DFT results

With r2SCAN, we obtain for Ba8Pt2AuIn (P2/m) an electronic DOS at the Fermi energy of 0.80 per eV per atom. Calculations on C18H9BBrF2N3 (P-1) with r2SCAN+rVV10 yield a mh* at 15° from [011] of 1.3 m_e, a mh* at 15° from [1−10] of 12 m_e and a mh* at 2° from [11−1] of 14 m_e. With r2SCAN, we obtain for the 119Sn Mössbauer spectrum of Mg2InSn2 (Cmmm) an isomer shift (IS) at the Sn site relative to CaSnO3 or SnO2 of 2.37 mm/s, a quadrupole splitting ΔEQ of Sn of 0.66 mm/s, a principal EFG component Vzz at the Sn site of -7.37 ×10²¹ V/m² and a (Vxx − Vyy)/Vzz at the Sn site of 0.70. Calculations on Ag3 Al1 Ba2 In4 (P-4m2) with r2SCAN yield a magnitude of e²qQ/h at the Al site of 3.90 MHz and a highest pure quadrupole resonance frequency of aluminum of 1.17 MHz. Calculations on Ba1 Pt2 Sb2 (C2/m) with r2SCAN yield a C11 of 119 GPa, a C12 of 73.8 GPa, a C13 of 73.5 GPa, a C22 of 121 GPa, a C23 of 72.2 GPa and a C33 of 127 GPa. Calculations on the Mössbauer hyperfine parameters of 99Ru in Ir2 La6 Pd1 Ru1 (R3) with r2SCAN yield a ruthenium isomer shift referenced to metallic ruthenium of 0.22 mm/s, an eQV_zz(Ru) of -0.39 mm/s, a principal EFG component Vzz at the Ru site of -5.02 ×10²¹ V/m² and a (Vxx − Vyy)/Vzz at the Ru site of 0.00. Calculations on Sc4Rh5Cu (P4/mmm) with r2SCAN yield a C11 of 245 GPa, a C12 of 119 GPa, a C13 of 107 GPa, a C33 of 263 GPa, a C44 of 61.7 GPa and a C66 of 71.6 GPa. Calculations on cubic BaF2 (Fm-3m) with r2SCAN yield a C11 of 94.2 GPa, a C12 of 44.6 GPa and a C44 of 26.2 GPa. As measured, BaF2 (Fm-3m) has a C11 of 89.15 GPa (single crystal, 300 K), a C12 of 41.57 GPa (single crystal, 298 K) and a C44 of 25.3 GPa (293 K). Calculations on Ba4SbAsO (Cmcm) with r2SCAN+rVV10 yield a modulus of elasticity in shear of 22.1 GPa, an elastic modulus (E) of 56.0 GPa, a Poisson coefficient of 0.27, a density of 5.27 g/cc, a bulk modulus of 40.2 GPa and a universal anisotropy index A^U of 0.28. Calculations on Al1 Ni1 O6 Y2 (P21/c) with r2SCAN+U yield a net magnetic moment μ of 0.10 μB/atom. With r2SCAN+rVV10, we obtain for CeTe2Br2 (C2/m) an effective mass of electrons in the layer plane of 3.7 m_e, a m*_DOS (electrons) of 5.1 m_e, a CB effective density of states at room temperature of 2.9e+20 cm⁻³, a splitting between the lowest CB and the next like-spin CB of 0.27 eV, a hole effective mass of 4.5 m_e and an in-plane hole effective mass of 6.1 m_e. With r2SCAN+rVV10, we obtain for Pt1 Te4 V1 (P2/m) an electronic DOS at the Fermi energy of 0.40 per eV per atom. With r2SCAN+rVV10, we obtain for K3 Pa1 Se6 Tl2 (C2/m) an electronic density of states N(EF) with SO coupling of 0.24 per eV per atom. Calculations on Cd2PtBr8 (C2/m) with r2SCAN+rVV10 shifted to the HSE06 gap yield a zero-frequency electronic refractive index of 2.33, an electronic part of the relative permittivity (εel) of 5.41, a RI at 589 nm of 2.73, a double refraction at long wavelengths of 0.319, a 589 nm birefringence of 0.684 and an energy at which direct absorption first reaches 1 per micrometre of 2.49 eV. With r2SCAN, we obtain for Cr1 Mo2 Si1 (Ama2) a minimum molybdenum–chromium bond distance d_min of 2.36 angstrom, a shortest Mo–Mo bond length of 2.43 angstrom and a minimum chromium–silicon bond distance d_min of 2.61 angstrom. With r2SCAN, we obtain for Ag2 Al9 La3 (Immm) a ratio of absorption cross-section to particle volume for a small sphere suspended in water at wavelengths of 400 to 700 nm of 13 μm²/μm³ and a ratio of absorption cross-section to particle volume for a small sphere suspended in water at wavelengths of 700 to 1350 nm of 4.1 μm²/μm³. Calculations on C2H10Cl4N2Zn (P212121) with r2SCAN+rVV10 yield a number of 2p electrons per carbon atom in filled states of 2.9, a centre of gravity of the occupied C 2p states with respect to the top of the valence band of -4.93 eV, a number of 3p electrons per chlorine atom in filled states of 5.7 and a centre of gravity of the occupied Cl 3p states with respect to the top of the valence band of -0.94 eV. With r2SCAN+rVV10, we obtain for Ag2ZnSnTe2S2 (Fmm2) a C44 of 13.4 GPa, a C55 of 20.1 GPa and a C66 of 7.3 GPa. Calculations on SrCaZnSbAs (Cmc21) with r2SCAN+rVV10 yield an E_above_hull of 21 meV per atom, a crystal binding energy relative to isolated atoms of 3.42 eV atom⁻¹, a density of 4.74 g/cc and a ΔHf (incl. SOC) of -1.080 eV atom⁻¹. Calculations on BiAsO4 (bismuth arsenate) (Cmcm) with r2SCAN shifted to the HSE06 gap yield an energy at which direct absorption first reaches 1 per micrometre of 5.00 eV, a computed absorption onset energy minus bandgap of 0.22 eV, an energy at which direct absorption first reaches 10 per micrometre of 5.13 eV, a linear absorption coefficient (direct transitions, 589 nm) of 0.00 per μm and a η_max of an ideal 0.5 μm thick solar cell (direct transitions only) of 0.0 %. With r2SCAN, we obtain for As2 Co1 Mo1 (P63/mmc) a C11 of 272 GPa, a C12 of 106 GPa, a C13 of 119 GPa, a C33 of 316 GPa and a C44 of 143 GPa. With r2SCAN, we obtain for La3Ag2Zn3 (Cmcm) an average Bader volume of La of 25.5 Å^3, an average Bader volume of Ag of 25.5 Å^3 and an average Bader volume of Zn of 22.8 Å^3. With r2SCAN, we obtain for Cu2 Sr5 Zn5 (C2/m) a real part of the dielectric constant at a wavelength of 633 nm of -10 and an absorptive part ε2 of the complex permittivity for 633 nm light of 8.2. Calculations on K2S2 (potassium disulfide) (P-62m) with r2SCAN+rVV10 yield a C11 of 38.0 GPa, a C12 of 19.3 GPa, a C13 of 14.5 GPa, a C33 of 30.3 GPa and a C44 of 13.6 GPa. With r2SCAN+U, we obtain for TbFe3(BO3)4 (terbium iron borate) (P3121) a m* of holes parallel to the (001) plane of 4.0 m_e and a hole eff. mass (c direction) of 5.7 m_e. Calculations on YCoP (P-6m2) with r2SCAN yield a highest spin moment in any atom-centred sphere of 0.80 Bohr magnetons. Calculations on Cr1 Mo1 Si4 (C2/m) with HSE06 yield a computed energy band gap of 0.00 eV. Calculations on Sr2CoRu3Si4 (P-4m2) with r2SCAN yield a formation energy from the elements of -0.65 eV atom⁻¹. Calculations on Cl5 F1 Rb2 V1 (I4mm) with r2SCAN+U+rVV10 yield an average volume per atom of 25.5 Å³ per atom. Calculations on Pr3 Pt4 (R-3) with r2SCAN yield a shortest Pt–Pt bond length of 2.91 angstrom and a minimum praseodymium–platinum bond distance d_min of 2.93 angstrom. With r2SCAN, we obtain for In2 Ir2 Rh1 Sn1 Y3 (Amm2) an interband part of Im ε(ω) at a photon energy of 0.5 eV of 61, an interband part of Im ε(ω) at a photon energy of 0.75 eV of 50, an interband part of Im ε(ω) at a photon energy of 1 eV of 35, an interband part of Im ε(ω) at a photon energy of 1.25 eV of 22, an interband part of Im ε(ω) at a photon energy of 1.5 eV of 20 and an interband part of Im ε(ω) at a photon energy of 2 eV of 12. With r2SCAN+rVV10, we obtain for MgSe (P42/mnm) (remark: elastically unstable) a C11 of 37.0 GPa, a C12 of 49.1 GPa, a C13 of 41.1 GPa, a C33 of 83.7 GPa, a C44 of 14.4 GPa and a C66 of 18.2 GPa.